DFT results

According to HSE, Zr$_{6}$Al$_{2}$P (space group P$\bar{6}$2m) has a bulk modulus B of 124 GPa. According to GGA-PBEsol, hexagonal tantalum disilicide has a bulk modulus B of 197 GPa. Experiment gives it a bulk modulus of 192.5 GPa (295 K, resonant ultrasound spectroscopy). According to PET-MAD-S 1.6 (machine-learned potential), LiB$_{6}$C (space group Amm2) has a bulk modulus B of 170 GPa. According to rev-vdW-DF2, AuN2Te (space group P-1, no. 2) has a bulk modulus B of 9 GPa. At the AM05 level, zincblende barium sulfide shows a bulk modulus B of 30 GPa. Experimentally, BaS (Fm-3m) has a bulk modulus of 55.1 GPa (high-pressure X-ray diffraction). According to HSE06+D3(BJ), 1T-niobium disulfide has a bulk modulus B of 60 GPa. As measured, NbS2 (phase not stated) has a bulk modulus of 57 GPa. At the SOGGA level, B2 RhAl (space group Pm-3m) shows a bulk modulus B of 218 GPa. According to GGA-PBEsol, NbMoAs$_{2}$ (space group Pc) has a bulk modulus B of 190 GPa.